1. CoNiB2 (space group Amm2), (010) surface, 8.6 Å film: GGA-PBEsol mean NN distance 1.914 Å, film thickness measured between the outermost atomic centers 7.097 Å, shortest interatomic contact 1.746 Å
2. CoNiSi4 (space group P4/mmm), (101) surface, 9.2 Å film: GGA-PBEsol DOS near EF (about ±0.2 eV) 0.219 states/eV per atom
3. Hf2GaAl (space group Cmmm): PW91 DOS near EF (about ±0.4 eV) 0.692 states/eV per atom
4. MgCdZn2O4 (space group Pm): GGA-PBE volume 13.4 Å3/atom
5. WMoSTe3 (space group P3m1), neutral sulfur vacancy, 24-atom cell, from the pure elements: r²SCAN+rVV10 formation energy E_f 4.18 eV
6. Sc3Al2N5 (space group C2/m), (100) slab, 4.4 Å film: GGA-PBE work function Φ 5.07 eV
7. BiTaSe4 (space group Cm): MACE-MPA-0 (machine-learned potential) (remark: doubtful: it includes the strain energy of another functional's geometry) formation energy per atom -0.44 eV/atom
8. Zn5S3Se2 (space group Cm): GGA-PBE lattice parameter along the a axis 6.808 Å, b 3.931 Å, cell parameter along the c axis 16.25 Å
9. Ga6PAs5 (space group Cm): HSE06@PBE computed minimum vertical band gap 1.130 eV
10. Cu4Zn (space group I4/m), (110) slab, 12.3 Å film: r²SCAN+D4 DOS near EF (about ±0.2 eV) 0.304 states/eV per atom
11. GeSi5 (space group C2/m): r²SCAN (remark: doubtful: it includes the strain energy of another functional's geometry) formation energy per atom 0.01 eV/atom
12. marcasite-type FeSe2 (space group Pnnm): DFT-LDA formation energy per atom -0.44 eV/atom; vs measured: formation enthalpy -108.7 kJ/mol, or -0.3755 eV/atom (powder, 298.15 K, assessed thermochemical data)
13. TaVC2 (space group Pmm2): r²SCAN DOS near EF (about ±0.4 eV) 0.379 states/eV per atom, spin polarization P close to the Fermi level 5.39 %, largest atomic spin magnetic moment 0.856 Bohr magnetons
14. Ti2SiGe (space group P2_1/m): PET-MAD-S 1.6 (machine-learned potential) (remark: without LO-TO splitting) highest phonon wavenumber at q = 0 (without LO–TO splitting) 439 1/cm
15. elemental gallium (space group Cmce), (001) slab, 13.4 Å film: GGA-PBE (remark: doubtful: it includes the strain energy of another functional's geometry) E_surf 0.56 J/m^2; vs measured: Ga (Cmce): mean surface energy 0.77 J/m² (293 K)
16. PdNiGe (space group P4/nmm), neutral Ge vacancy, 24-atom cell: GGA-PBEsol DOS near EF (about ±0.4 eV) 0.407 states/eV per atom
17. K5AuSb2 (space group R-3m): GGA-PBE formation energy per atom -0.48 eV/atom
18. SnSi3 (space group R3m), (11-20) slab, 6.0 Å film, hydrogen-capped: HSE06@PBE computed bandgap 2.08 eV
19. MnFeB2 (space group Pmn21), (100) surface, 4.4 Å film: GGA-PBEsol E_surf 3.56 J/m^2
20. MgZn4O5 (space group R-3m), neutral Mg vacancy, 40-atom cell, from the pure elements: GGA-PBE formation energy E_f 6.79 eV
21. TiSiC2 (space group P3m1), (11-20) slab, 9.7 Å film: GGA-PBE E_surf 1.81 J/m^2
22. VWN2 (space group Imm2): PET-OMAD-S (machine-learned potential) G_VRH 196.6 GPa, Young's modulus (Voigt–Reuss–Hill average) 495.9 GPa, ν_VRH 0.261, longitudinal wave speed cL in a polycrystal 7.187 km/s, vt (polycrystal) 4.086 km/s, Debye temperature from elastic constants 643.8 K
23. LiPtAl2 (space group Fm-3m), neutral aluminum antisite on the platinum site, 32-atom cell, from the pure elements: optB88-vdW (remark: doubtful: it includes the strain energy of another functional's geometry) formation energy E_f 3.50 eV
24. titanium(II) sulfide, (10-10)-oriented film, about 8 Å thick: GGA-PBE work function Φ 3.89 eV
25. PdPtGe2 (space group Pmc21): MACE-MPA-0 (machine-learned potential) formation energy per atom -0.48 eV/atom
26. ZrTi3O8 (space group C222), hafnium atom occupying a titanium lattice site (site 1 of 2), 1 in 9: optB88-vdW (remark: doubtful: it includes the strain energy of another functional's geometry) substitution energy -1.47 eV
27. InGa3Al2P2As4 (space group P1): HSE06@PBE computed bandgap 1.85 eV
28. GaAl6As7 (space group Cm), neutral arsenic vacancy (site 3 of 7), 42-atom cell, from the pure elements: PET-OMat-S (machine-learned potential) formation energy E_f 3.71 eV
29. CdZnS2 (space group R3m): HSE06@PBE computed bandgap 2.31 eV
30. Li4SiCPN3 (space group Amm2): r²SCAN (remark: doubtful: it includes the strain energy of another functional's geometry) alloy formation enthalpy from the Amm2 parent compounds Li4C2PN3 and Li4Si2PN3 27.15 meV/atom
31. Ru2Pt (space group Immm), (010) slab, 3.8 Å film: GGA-PBE DOS near EF (about ±0.2 eV) 1.822 states/eV per atom
32. 3R-molybdenum(IV) selenide (space group R3m), ultrathin sheet, 2 layers: PBE+D3(BJ) (remark: doubtful) electron affinity (EA) 3.97 eV